First-principles data

## HgBe₃Te₄ [#215]
GLLB-SC results
calculated smallest direct gap: 1.586 eV

## Al₂Co₃V [#123], +1.2% uniaxial deformation along [001]
r2SCAN meta-GGA results
volume: 12 Å³ per atom

## anatase (TiO₂), +1.5% uniaxial deformation along [110]
rev-vdW-DF2 results
calculated band gap: 2.0 eV
experiment: unstrained TiO2 (anatase, I41/amd): band gap 3.2 eV (bulk value)

## zinc-blende ZnSe [F-43m]
PBEsol+D3(BJ) results
volume: 22 Å³ per atom
experiment: volume 22.76 Å³/atom (diffraction)

## Al₄Ir₅Hf [#123]
DFT (PBEsol) results
lowest optical phonon at the zone centre (negative if imaginary): 55.41 cm⁻¹
resistivity from phonons at 300 K (in the basal plane): 5.150 μΩ cm
resistivity from phonons at 300 K (along c): 7.812 μΩ cm
electron-phonon coupling constant λ: 0.230
electrons' mean free path at 300 K: 40.25 nm

## BaRu2C2 [I4/mmm], on the lattice of BaFe2C2
r2SCAN meta-GGA results
lowest optical phonon at the zone centre (negative if imaginary): 99.01 cm⁻¹

## RhMoTiTa [#99]
r2SCAN meta-GGA results
remark: doubtful
Drude plasma energy (along c): 2.545 eV

## CuScCl4 [I-4]
vdW-DF-cx results
volume: 25 Å³ per atom

## ordered Mg₀.₆Zn₀.₄O [#71]
r2SCAN meta-GGA results
lattice constant a: 2.995 Å
lattice constant b: 4.225 Å
lattice constant c: 14.95 Å
density: 4.980 g/cm³
mean distance to the nearest neighbour: 2.098 Å

## CoNi3Cu8 [P-3m1]
EAM (force field) results
elastic constant C44: 52.71 GPa
highest zone-centre vibration of the computed cell: 293.8 cm⁻¹
energy of mixing from NiCu2 and CoCu2 in the P-3m1 structure: 0.160 meV/atom
Poisson's ratio (Hill average): 0.296
longitudinal speed of sound in a polycrystal: 4.920 km/s
transverse speed of sound in a polycrystal: 2.647 km/s

## ZnLa₂BaSe₅ [#140], constrained to the BaLa₂ZnS₅ lattice
r2SCAN meta-GGA results
mean distance to the nearest neighbour: 2.644 Å
mean distance from the Se site to its first shell of neighbours: 2.683 Å

## Al₂Ru [#139], +2.25% uniaxial deformation along [001], cell otherwise fixed
PET-OMAD-S (machine-learned potential) results
remark: without LO-TO splitting
highest zone-center phonon frequency: 408 cm⁻¹

## Ba3As2 [P-3m1]
PET-OMat-S (machine-learned potential) results
volume: 39 Å³ per atom

## CdAs₂ [#98], at 3 GPa
PET-OMAD-S (machine-learned potential) results
remark: without LO-TO splitting
highest zone-center phonon frequency: 255 cm⁻¹

## Fr2MoOI5 [I4mm], -4.5% uniaxial strain along [110]
r2SCAN meta-GGA results
remark: not the ground state
net magnetic moment: 0.1 μB per atom

## ordered K₀.₅Na₀.₅Mg₀.₇₅Zn₀.₂₅P [#42]
PET-MAD-S 1.6 (machine-learned potential) results
shear modulus (Hill average): 19.08 GPa
Young's modulus (Hill average): 47.82 GPa
highest zone-centre vibration of the computed cell: 358.5 cm⁻¹
energy of mixing from KNaMg2P2 and KNaZn2P2 in the P4mm structure: -0.168 meV/atom
Poisson's ratio (Hill average): 0.253
longitudinal speed of sound in a polycrystal: 4.945 km/s

## InLaC [#129]
MACE-MPA-0 (machine-learned potential) results
remark: doubtful: it relaxed to a cell whose proportions differ from the given one's by over 8%
formation energy: 0.4 eV per atom

## RuAsP [#31]
DFT (PBEsol) results
remark: doubtful
static dielectric constant: 34

## ScSi2NbO8 [I-4m2]
r2SCAN meta-GGA results
volume: 10 Å³ per atom

## monoclinic SiAs, at 1.5 GPa
rev-vdW-DF2 results
volume: 22 Å³ per atom

## CuKCl₂ [#166]
r2SCAN meta-GGA results
remark: without LO-TO splitting
highest zone-center phonon frequency: 410 cm⁻¹

## hexagonal ZnTe [#186], -1.5% uniaxial deformation along [112̄0]
r2SCAN meta-GGA results
remark: doubtful: the differences between the cells may be largely numerical noise or rounding
mean lattice thermal conductivity at 300 K: 17.08 W/(m K)
lattice thermal conductivity across the c axis at 300 K: 17.43 W/(m K)
lattice thermal conductivity along the c axis at 300 K: 16.37 W/(m K)
mean lattice thermal conductivity at 300 K with a single isotope of each element: 17.72 W/(m K)
experiment: unstrained ZnTe (cubic, F-43m): thermal conductivity 0.18 W/(cm K), or 18 W/(m K) (300 K)

## ordered AlTe₀.₂₅Se₀.₂₅S₀.₅ [#160], at 4 GPa
r²SCAN+D3(BJ) results
calculated band gap: 0.5 eV

## HgP₂ [#164]
DFT-LDA results
remark: doubtful: it relaxed to a cell whose proportions differ from the given one's by over 8%
volume: 20 Å³ per atom